DFT results

compound & space group & system & functional & remark & calculated Eg^dir [eV] & measured \\
\hline
Li2HfMoO6 & C2 & (010) biaxial strain, ε = -1.6% & PBE0@PBE & - & 5.204 & - \\
elpasolite Cs2LiLaCl6 & Fm-3m & - & GW (G₀W₀@PBEsol) & doubtful & 10.39 & - \\
high-temperature tetragonal NbPO5 & - & +2.25% shear, axes [001] and [100] & r²SCAN+rVV10 & - & 3.927 & - \\
Ti2O3 & R-3m & at 3 GPa & LDA & - & 0.410 & - \\
KSrHfBiO6 & F-43m & +1.5% biaxial strain in the (001) plane & HSE06@PBE & - & 3.121 & - \\
cubic SrHfO3 & - & -0.8% uniaxial strain parallel to [110] & PBEsol & - & 4.002 & SrHfO3 (Pnma): band gap = 6.1 eV (film, spectroscopic ellipsometry) \\
zinc blende GaAs & - & (001) biaxial strain, ε = +1.5% & r2SCAN & - & 0.716 & unstrained GaAs (zincblende, F-43m): band gap = 1.43 eV \\
2H-SiC & - & +0.75% shear, axes [1-100] and [0001] & HSE06@PBE & - & 5.071 & unstrained SiC (3C, F-43m): smallest direct gap = 6.0 eV (298 K) \\
B2NP & R3m & (11-20) biaxial strain, ε = +0.8% & GFN1-xTB (tight binding) & - & 1.137 & - \\
CdSc2S4 & I-4 & - & LDA & - & 2.611 & CdSc2S4 (spinel, Fd-3m): optical gap = 2.3 eV (optical absorption) \\
InGaPSb & Pmm2 & (001) biaxial strain, ε = +2% & B3PW91 & doubtful: the run may have ended in a false, metastable or unconverged electronic or spin state & 0.267 & - \\
HfSe2 & P2_1/c & +2% biaxial strain parallel to (100), zero out-of-plane strain & PBEsol & - & 0.871 & unstrained HfSe2 (1T, P-3m1): smallest direct gap = 2.02 eV (reflectivity) \\